DFT results

Experiment gives MgTa2O6 (P42/mnm) a volume of 11.38 Å³/atom (diffraction).
Q: What does r2SCAN meta-GGA give for MgTa$_{2}$O$_{6}$ (magnesium tantalate) (space group Pbcn, #60)?
A: The volume is 11.3 Å³/atom.